Computed values

Within DFT (PBE), CsCl-type potassium chloride is found to have a volume of 28 Å^3/atom. In experiments on KCl (Fm-3m), the volume is 31.08 Å³/atom (298 K, diffraction). 2H-LiNbS2 (P63/mmc) (at 6 GPa) was studied in PET-OMat-S (machine-learned potential), where its mean κ_lat (T = 300 K) equals 15.52 W/(m K), its phonon thermal conductivity perpendicular to the c-axis at 300 K equals 19.76 W/(m K), its κL along the c axis at 300 K equals 7.045 W/(m K) and its directionally averaged lattice thermal conductivity at 300 K without isotope scattering equals 15.84 W/(m K). GaAuO2 (#166) was studied in PET-OMAD-S (machine-learned potential), where its c44 equals 34.36 GPa, its Poisson's ratio (Voigt–Reuss–Hill average) equals 0.336, its aggregate compressional wave velocity VP equals 4.893 km s⁻¹, its S-wave velocity of the polycrystalline material equals 2.431 km s⁻¹ and its Debye temperature from elastic constants equals 355.2 K. Within DFT (PBE), SnZnY (#186) (on the lattice of YAuSn) is found to have an average DOS within approximately ±0.2 eV of the Fermi level of 0.481 states/eV per atom. ScKO2 (#166) was studied in PBE0, where its computed E_gap equals 6.1 eV. aluminium phosphide (AlP) (#119) was studied in DFT (PBEsol), where its Debye temperature from elastic constants equals 535.9 K, its c11 equals 127.8 GPa, its c12 equals 66.23 GPa and its c44 equals 59.72 GPa. Experimentally, AlP (F-43m) has a Debye temperature of 687 K (300 K). Within MS2, rock-salt BaSe (Fm-3m) (at 4 GPa) is found to have a volume of 33 Å^3/atom. As measured, BaSe (Fm-3m) at ambient pressure has a volume of 35.94 Å³/atom (diffraction). Within DFT (PBEsol), RuTi2C2N (P-3m1) is found to have a lowest q = 0 optical phonon frequency ν_opt (minus sign if imaginary) of 118.7 cm⁻¹. zinc-blende gallium(III) phosphide was studied in GFN1-xTB (tight binding), where its volume equals 23 Å^3/atom. As measured, it has a volume of 20.24 Å³/atom (diffraction). Within HSE06@PBE, Al3GaN4 (#115) (+3% uniaxial strain along [001]) is found to have a computed minimum direct band gap of 4.598 eV. Experimentally, Al0.75Ga0.25N (alloy, wurtzite, P63mc) has a band gap of 5.25 eV (film, 300 K, deep-UV photoluminescence). AIS (AgInS2) (#166) (on the lattice of NaInS2) was studied in DFT (PBEsol), where its ⟨dNN⟩ equals 2.717 Å and its average distance from the Ag site to its 6 nearest neighbors equals 2.820 Å. AlGa3P4 (#115) was studied in DFT (PBEsol), where its compression modulus equals 85 GPa. Within PET-OMAD-S (machine-learned potential), ScYN2 (#123) is found to have a volume of 13 Å^3/atom. Within DFT (PBE), AgCuGe2 (P-3m1) is found to have a heat of formation of 0.1 eV per atom. Within DFT (r2SCAN), AlInNSb (#160) is found to have an average DOS within approximately ±0.2 eV of the Fermi level of 0.167 states/eV per atom. Within DFT (PBEsol), Ge3Si5 (#115) is found to have an a of 3.899 Å, a cell parameter along the c axis of 11.02 Å, a mass density of 3.552 g cm⁻³ and a ⟨dNN⟩ of 2.382 Å. Within GW (G₀W₀@LDA), Zn2BeS2Se (#156) (+3% biaxial strain in the (0001) plane) is found to have a computed E_gap of 2.9 eV. bct indium (+4.5% shear strain between [001] and [100]) was studied in DFT (PBE) (remark: doubtful: the k-mesh, or the interpolation on it, may be too coarse), where its direction-averaged Drude plasma frequency equals 10.10 eV and its directionally averaged resistivity–mean free path product equals 7.481 10⁻¹⁶ Ω m². Measurements on unstrained In (I4/mmm) find a plasma energy of 10.9 eV (unrestricted Drude plus two-Lorentz fit). Hg2SeTe (#115) was studied in Stillinger-Weber (force field), where its volume equals 31 Å^3/atom. Within DFT (PBEsol), titanium(IV) sulfide (TiS2) (#141) is found to have a heat of formation of -1.2 eV per atom. Experimentally, TiS2 (P-3m1) has a formation enthalpy of -400.8 kJ/mol, or -1.385 eV/atom (298.15 K). beta-silicon carbide (-1% uniaxial strain along [110]) was studied in GW (G₀W₀@PBE), where its computed E_gap equals 2.1 eV. Experimentally, unstrained SiC (3C, F-43m) has a band gap of 2.23 eV. Within DFT (PBEsol), BaSe3 (P-421m) is found to have a compression modulus of 36 GPa. LiBeAs (P4/nmm) was studied in DFT (PBEsol) (remark: without LO-TO splitting), where its ω_max(Γ) equals 565 cm⁻¹. Within DFT (PBE), Al2CuRh (#123) is found to have a volume of 13 Å^3/atom. Within DFT (PBEsol), LuBSe3 (#167) (remark: without LO-TO splitting) is found to have an ω_max(Γ) of 727 cm⁻¹. Within DFT (r2SCAN), TaNbP2 (P4/mmm) is found to have a mass density of 8.637 g cm⁻³, a ⟨dNN⟩ of 2.525 Å, an a of 3.571 Å, a cell parameter along the c axis of 5.064 Å and an average distance from the P site to its 6 nearest neighbors of 2.527 Å. CoTa2 (#140) was studied in DFT (r2SCAN), where its c-axis resistivity scaling figure of merit (ρ0λ) equals 12.65 10⁻¹⁶ Ω m². CsCl-type AgSc was studied in DFT (r2SCAN), where its average DOS within approximately ±0.2 eV of the Fermi level equals 0.708 states/eV per atom, its average vF equals 5.266 10⁵ m/s, its direction-averaged Drude plasma frequency equals 5.389 eV and its directionally averaged resistivity–mean free path product equals 9.852 10⁻¹⁶ Ω m². Within PBE+D4, rock-salt barium telluride (at 1 GPa) is found to have a computed E_gap of 1.4 eV. CsCl-type LiAg (Pm-3m) was studied in PBE+D3(BJ), where its volume equals 15 Å^3/atom. In experiments on LiAg (Pm-3m), the volume is 15.90 Å³/atom (diffraction). Within DFT (PBEsol), elemental silver (Ag) (#225) (-1.5% biaxial strain in the (001) plane) (remark: doubtful: the k-mesh, or the interpolation on it, may be too coarse) is found to have a 300 K lattice-scattering resistivity in the basal plane of 1.601 uOhm cm, a c-axis ρe-ph at 300 K of 1.612 uOhm cm, a λep of 0.120 and an electronic mean free path ℓ at 300 K of 53.58 nm. In the lab, unstrained Ag (Fm-3m) shows a resistivity of 1.62 μΩ cm (bulk), a resistivity of 1.59 μΩ cm (bulk) and an electron–phonon coupling constant of 0.11 (tunnelling). Within PW91, rock-salt ZrC (Fm-3m) (at 12 GPa) is found to have an average DOS within approximately ±0.2 eV of the Fermi level of 0.146 states/eV per atom.